DFT results

Q: What does DFT-r2SCAN give for CoCu3Ga6 (P3m1)?
A: The enthalpy of formation is -0.13 eV per atom.

Task: estimate the DFT-r2SCAN result for Cu2Au5Al (Pbam).
Answer: enthalpy of formation -0.15 eV per atom

Q: What does DFT-r2SCAN give for Zr23S32 (P1)?
A: The enthalpy of formation is -1.81 eV per atom.

Task: estimate the DFT-r2SCAN result for ScZnGa2 (P4/mmm).
Answer: enthalpy of formation -0.50 eV per atom

Task: estimate the DFT-HSE06 result for Sr17Cu18AgP18 (C2).
Answer: enthalpy of formation -0.88 eV per atom

Task: estimate the DFT-r2SCAN result for Pd3Ag (I4/mmm).
Answer: enthalpy of formation -0.02 eV per atom

Q: What does HSE06+D3 give for Ge5Te4Se (I4/mmm)?
A: The enthalpy of formation is -0.08 eV per atom.

Task: estimate the r²SCAN+rVV10 result for CuBe2GaTe4 (I-42m).
Answer: enthalpy of formation -0.37 eV per atom

Task: estimate the r²SCAN+rVV10 result for CaIn2P2 (P6_3/mmc).
Answer: enthalpy of formation -0.77 eV per atom

Q: What does DFT-r2SCAN give for Li2Ba4Cd3As6 (Cmcm)?
A: The enthalpy of formation is -1.02 eV per atom.

Task: estimate the r²SCAN+rVV10 result for Li3NdTe3 (R-3).
Answer: enthalpy of formation -1.35 eV per atom

Task: estimate the DFT-PBEsol result for La3Ni4Si4 (Immm).
Answer: enthalpy of formation -0.77 eV per atom

Task: estimate the DFT-r2SCAN result for Ta5C4 (I4/m) (NM calculation).
Answer: enthalpy of formation -0.69 eV per atom

As measured, Zr3Al2 (P42/mnm) has a formation enthalpy of -245 kJ/mol (tetragonal Al2Zr3 type (tP20), 298 K, solution calorimetry in liquid Al).
Task: estimate the DFT-r2SCAN result for Zr3Al2 (P4_2/mnm).
Answer: enthalpy of formation -0.44 eV per atom

Q: What does r²SCAN+rVV10 give for CdInAlS4 (I-4)?
A: The enthalpy of formation is -0.96 eV per atom.

Q: What does DFT-r2SCAN give for BaNb7O9 (P4/mmm)?
A: The enthalpy of formation is -2.52 eV per atom.

Q: What does r²SCAN+rVV10 give for La5Te7 (C2/m)?
A: The enthalpy of formation is -1.83 eV per atom.

Q: What does r²SCAN+rVV10 give for orthorhombic yttrium cobaltite (NM calculation)?
A: The enthalpy of formation is -2.68 eV per atom.

Q: What does r²SCAN+rVV10 give for La5PSe4 (I4/mmm)?
A: The enthalpy of formation is -2.21 eV per atom.

Experiment gives Ti2N (P42/mnm) a formation enthalpy of -397.4 kJ/mol (handbook value quoted as experimental).
Task: estimate the DFT-r2SCAN result for Ti2N (dititanium nitride) (Cmcm).
Answer: enthalpy of formation -1.30 eV per atom

Task: estimate the DFT-r2SCAN result for HfZr3N4 (R-3m).
Answer: enthalpy of formation -1.94 eV per atom

Q: What does optB86b-vdW give for LiNb2Te4 (P3m1)?
A: The enthalpy of formation is -0.53 eV per atom.

Task: estimate the r²SCAN+rVV10 result for KTeF5 (potassium pentafluorotellurate) (Pbcm).
Answer: enthalpy of formation -2.61 eV per atom

Q: What does r²SCAN+rVV10 give for Rb10O3Br4 (I4/mmm)?
A: The enthalpy of formation is -1.53 eV per atom.

Q: What does r²SCAN+rVV10 give for SrCdO2 (R-3m)?
A: The enthalpy of formation is -2.16 eV per atom.

Q: What does DFT-r2SCAN give for Sc3AuN (Pm-3m)?
A: The enthalpy of formation is -1.28 eV per atom.

Task: estimate the DFT-r2SCAN result for PtZnGa (P6_3/mmc).
Answer: enthalpy of formation -0.42 eV per atom

Task: estimate the DFT-r2SCAN result for Er2Pd3In (P-3m1).
Answer: enthalpy of formation -0.92 eV per atom

Task: estimate the DFT-r2SCAN result for Y3Pt7Si4 (C2/m).
Answer: enthalpy of formation -1.18 eV per atom

When Cu3AsSe4 (I-42m) is measured, the formation enthalpy is -150 kJ/mol (at 298 K, by electromotive force measurements).
Task: estimate the DFT-r2SCAN result for Cu3AsSe4 (P-43m).
Answer: enthalpy of formation -0.18 eV per atom

Q: What does DFT-r2SCAN give for Ba5ZnIr4O18 (P1)?
A: The enthalpy of formation is -1.72 eV per atom.

Q: What does r²SCAN+U give for Co3Fe4(PO4)6 (P-1)?
A: The enthalpy of formation is -2.16 eV per atom.